First-principles data

rhombohedral BaSeS3 in R3m
functional: r²SCAN
net spin moment: 0.00 μ_B/atom

hexagonal CsYS2 in P6_3/mmc, temperature: 300
functional: r²SCAN
largest eigenvalue of κ_lat (r2SCAN, phonon BTE, T = 300 K): 4.33 W m⁻¹ K⁻¹
lowest directional κL at 300 K (r2SCAN): 2.76 W m⁻¹ K⁻¹
lattice thermal conductivity anisotropy κ_max/κ_min at 300 K (r2SCAN): 1.6
average LTC at 300 K excluding isotope scattering, from r2SCAN Boltzmann transport calculations: 3.82 W m⁻¹ K⁻¹
mean fractional phonon linewidth ⟨Γ/ω⟩ at T = 300 K from r²SCAN: 1.4 %
proportion of heat-carrying phonon scattering due to four-phonon interactions in an r2SCAN BTE calculation at 300 K: 9 %

β-Ca3N2
functional: r²SCAN
hole effective mass in the heaviest direction: 3.12 mₑ
splitting between the top two valence bands at the VBM: 0.28 eV
minimum interband spacing to the next-higher band over near-edge electron states: 1.97 eV
smallest separation ΔE_min to the next band for near-edge hole states: 0.03 eV

1T-NiTe2 in P-3m1
functional: r²SCAN
ρph(300 K) along the best-conducting direction (r2SCAN): 25.38 μΩ·cm
resistivity anisotropy ρ_max/ρ_min (r2SCAN): 1.08
ρph(77 K) from Ziman's formula with r2SCAN: 5.21 μΩ·cm
r2SCAN phonon-limited TCR at 300 K: 0.347 % per K
Drude mean free time of electrons at 300 K from the r2SCAN functional: 8.5 fs
plasma energy ħω_p (r2SCAN): 4.69 eV

monoclinic LuCuSeS in P2_1/m
functional: r2SCAN+D4
volume: 20.8 Å3/atom

orthorhombic CaB2C4 in Amm2
functional: PBEsol, at 300 K with vibrations
PBEsol volume at 300 K including vibrational effects: 11.33 Å3/atom

cubic LuScRh2 in Fm-3m
functional: r2SCAN, harmonic
min ω_opt(Γ) (r2SCAN, < 0 if imaginary): 145 cm-1
highest Γ-point phonon frequency without LO-TO splitting (r2SCAN): 223 cm-1
lowest wavenumber of the cell-doubling phonons calculated with r2SCAN (negative if imaginary): 82 cm-1
frequency of the leading phonon instability in r²SCAN (negative, 0 if no mode is unstable): 0 cm-1
upper limit of the r2SCAN phonon spectrum: 255 cm-1
average phonon frequency ⟨ω⟩ calculated with r2SCAN: 147 cm-1

tetragonal Tc2AlSi2 in I4/mmm, compare: mixture
functional: PBE against the same mixture
ΔE_PBE vs. competing-phase mixture: 2 meV per atom

delafossite LuAgO2 in R-3m
functional: r²SCAN
high-frequency dielectric constant ε∞: 4.84
frequency of the lowest-lying optic mode at the zone centre: 76 cm-1
highest phonon frequency at Γ with the non-analytical term correction: 639 cm-1

CdTiO3 in Pnma
functional: HSE
calculated smallest direct gap: 3.73 eV
expt.: band gap = 2.8 eV (powder, diffuse reflectance)

K2MgBr2Cl2 in I4/mmm
functional: r2SCAN+rVV10
calculated density: 2.80 g/cc
energy above the lowest-energy combination of other phases: -3 meV per atom
E_coh: 3.42 eV/atom

orthorhombic KBaP in Pnma
functional: r2SCAN+rVV10
calculated density: 3.09 g/cc
energy above the lowest-energy combination of other phases: 22 meV per atom
E_coh: 3.12 eV/atom

tetragonal BaHfV2O8 in I-4
functional: r²SCAN
volume: 12.5 Å3/atom

Be2B3P7O24 in P2
functional: r2SCAN+rVV10
E_f: -2.49 eV/atom

NaLi2Zn3Sb3 in P3m1
functional: HSE
calculated smallest direct gap: 1.16 eV

tetragonal LaCuOS in P4/nmm, temperature: 300, bands: hse06, carriers: holes, doping: 19
functional: strained cells' levels (r2SCAN, without spin-orbit coupling)
hole deformation potential Ξh: 2.0 eV

TaNiTe2 in Pmna
functional: r2SCAN+rVV10
Vzz(Ta): 17.27 10²¹ V/m²
EFG asymmetry parameter η at Ta: 0.12
highest nuclear quadrupole resonance (NQR) frequency of ¹⁸¹Ta: 283.2 MHz
CQ(¹⁸¹Ta): 1323.4 MHz

monoclinic Nb2O5 in Cm
functional: PBEsol, of the electrons alone, at long wavelengths
refractive index n: 2.251
Δn: 0.143
expt.: Nb2O5 (B, C2/c): refractive index = 2.64 (at 632.8 nm)

monoclinic CuI in C2/m
functional: HSE06+D3
calculated band gap: 2.79 eV
expt.: CuI (F-43m): band gap = 2.95 eV (298 K)

hexagonal CaGaAl in P-6m2, wavelength: 300, thickness: 10
functional: PBEsol, from the optical spectrum
plasma frequency of the Drude term: 5.66 eV

trigonal Ni2Ga3 in P-3m1
functional: r²SCAN
E_f: -0.43 eV/atom

cubic LuHfRh2 in Fm-3m
functional: r²SCAN
E_f: -0.93 eV/atom

Hf2NS in P63/mmc
functional: PBEsol with the coupling to phonons
Sommerfeld coefficient: 6.14 mJ/(mol K²)

tetragonal Li4S in I4_1/amd
functional: r2SCAN+rVV10
net spin moment: 0.00 μ_B/atom